{"compound": "monoclinic Bi2ScFeO6 (bismuth scandium iron oxide)", "space_group": "No. 8", "method": "RPBE", "maximum local spin moment [μB]": 3.630}
{"compound": "Sn2SSe3", "system": "sheet", "method": "LDA", "theoretical smallest valence-to-conduction band gap at the same k-point [eV]": 0.896}
{"compound": "orthorhombic lead titanium oxide", "space_group": "No. 38", "method": "GGA-PBE", "cell length a [Å]": 3.913, "cell length b [Å]": 5.694, "c [Å]": 5.852, "crystallographic density Dx [g cm⁻³]": 7.719, "⟨dNN⟩ [Å]": 1.986, "shortest Pb–neighbor distance in the first coordination shell [Å]": 2.435, "experiment": "PbTiO3 (macedonite, tetragonal perovskite, P4mm): density 7.82 g/cm³"}
{"compound": "trigonal MoW3S7Se", "space_group": "No. 156", "system": "-1% uniaxial strain along [1-100]", "method": "GFN1-xTB (tight binding)", "theoretical smallest valence-to-conduction band gap at the same k-point [eV]": 1.363}
{"compound": "double perovskite RuLa2LiO6", "system": "+1.5% uniaxial strain along [010], other dimensions held", "method": "MACE-MPA-0 (machine-learned potential)", "remark": "not the ground state", "energy difference ΔE with respect to the unstrained lattice [meV/atom]": 0.990, "uniaxial stress (tension positive) [GPa]": 1.625}
{"compound": "hexagonal Mg-Au-Ga compound MgAuGa", "space_group": "No. 189", "system": "+2% biaxial strain in the (11-20) plane, other dimensions held", "method": "r²SCAN", "⟨dNN⟩ [Å]": 2.732, "shortest Mg–neighbor distance in the first coordination shell [Å]": 2.817, "largest Mg–ligand distance in the first coordination shell [Å]": 3.453}
{"compound": "defect chalcopyrite In2HgTe4", "space_group": "No. 82", "method": "rSCAN", "theoretical electronic band gap [eV]": 0.94, "experiment": "band gap 0.86 eV"}
{"compound": "cubic ordered Ta0.5Nb0.5", "space_group": "No. 221", "method": "rSCAN", "remark": "doubtful: it includes the strain energy of another functional's geometry", "formation energy [eV per atom]": 0.01}
{"compound": "trigonal PbSbAsO6", "space_group": "No. 149", "system": "+2.4% biaxial strain in the (0001) plane", "method": "GGA-PBEsol", "cell length a [Å]": 5.275, "c [Å]": 5.276, "crystallographic density Dx [g cm⁻³]": 6.529, "⟨dNN⟩ [Å]": 1.983, "shortest Sb–neighbor distance in the first coordination shell [Å]": 2.029, "largest Sb–ligand distance in the first coordination shell [Å]": 2.029}
{"compound": "orthorhombic ordered Hf0.6Zr0.4N", "space_group": "No. 71", "system": "-2% biaxial strain in the (100) plane", "method": "r²SCAN", "cell length a [Å]": 3.256, "cell length b [Å]": 4.452, "c [Å]": 15.75, "crystallographic density Dx [g cm⁻³]": 11.46, "⟨dNN⟩ [Å]": 2.226, "shortest N–neighbor distance in the first coordination shell [Å]": 2.226}
{"compound": "tetragonal Ca2CrO4 (calcium chromium oxide)", "space_group": "No. 139", "system": "+3% biaxial strain in the (001) plane, other dimensions held", "method": "GGA-PBEsol", "density of states within about 0.2 eV of the Fermi energy [states/eV per atom]": 0.447, "electron spin polarization in an energy window around EF [%]": 98.40, "maximum local spin moment [μB]": 1.761}
{"compound": "orthorhombic Al4TeSeP2", "space_group": "No. 42", "system": "at 3 GPa", "method": "GGA-PBEsol", "density of states within about 0.2 eV of the Fermi energy [states/eV per atom]": 0.328}
{"compound": "trigonal Pt3Ti3Ge2Si", "space_group": "No. 156", "system": "-0.5% biaxial strain in the (0001) plane", "method": "GGA-PBE", "theoretical smallest valence-to-conduction band gap at the same k-point [eV]": 1.337}
{"compound": "baddeleyite titania", "system": "+1.6% biaxial strain in the (001) plane", "method": "HSE06", "theoretical smallest valence-to-conduction band gap at the same k-point [eV]": 3.731, "experiment": "unstrained TiO2 (anatase, I41/amd): smallest direct gap 3.5 eV"}
{"compound": "orthorhombic NbWO4 (niobium tungsten oxide)", "space_group": "No. 65", "system": "+1% biaxial strain in the (001) plane", "method": "PW91", "density of states within about 0.2 eV of the Fermi energy [states/eV per atom]": 0.516}
{"compound": "Al3SbAs2", "space_group": "I-4m2", "method": "PET-OMat-S (machine-learned potential)", "polycrystalline shear modulus in the Voigt-Reuss-Hill approximation [GPa]": 34.28, "E_VRH [GPa]": 86.40, "elastic constant C11 [GPa]": 112.6, "elastic constant C12 [GPa]": 23.57, "elastic constant C13 [GPa]": 44.29, "elastic constant C33 [GPa]": 90.57}
{"compound": "beta-silicon carbide", "system": "+0.5% biaxial strain in the (001) plane", "method": "PBE0", "theoretical smallest valence-to-conduction band gap at the same k-point [eV]": 6.426, "experiment": "unstrained SiC (3C, F-43m): smallest direct gap 5.8 eV (X5v-X1c critical point transition, assigned with band calculation, reflectivity)"}
{"compound": "trigonal zirconium(IV) sulfide", "space_group": "No. 164", "system": "at 3 GPa", "method": "GGA-PBE", "theoretical electronic band gap [eV]": 0.30, "experiment": "ZrS2 (C6, P-3m1) at ambient pressure: band gap 1.68 eV (indirect)"}
{"compound": "PtZrS2Se2", "system": "2D form, +0.75% biaxial strain in its plane", "method": "GFN1-xTB (tight binding)", "remark": "doubtful: this method may have relaxed the cell to another structure than the given one", "CBM effective mass [mₑ]": 0.69}
{"compound": "orthorhombic Sr2HfTiO6 (strontium hafnium titanium oxide)", "space_group": "No. 38", "method": "GGA-PBEsol", "remark": "without LO-TO splitting", "highest-frequency Γ mode without LO–TO splitting [cm^-1]": 782}
{"compound": "orthorhombic SiMoN2F4", "space_group": "No. 38", "method": "PET-MAD-S 1.6+D3(BJ) (machine-learned potential)", "formation energy [eV per atom]": -2.06}
{"compound": "trigonal KMgBiH6 (potassium magnesium bismuth hydride)", "space_group": "No. 156", "method": "HSE06@PBE", "theoretical smallest valence-to-conduction band gap at the same k-point [eV]": 3.901}
{"compound": "FePt3", "space_group": "P4/mmm", "system": "+0.5% biaxial strain in the (001) plane", "method": "SevenNet-l3i5 (machine-learned potential)", "atomic volume [Å3/atom]": 14.9, "experiment": "unstrained FePt3 (Pm-3m): volume 14.42 Å³/atom (diffraction)"}
{"compound": "orthorhombic ordered W5Ge0.5Si2.5", "space_group": "No. 42", "system": "+1.2% uniaxial strain along [010]", "method": "PET-MAD-S 1.6 (machine-learned potential)", "atomic volume [Å3/atom]": 14.4}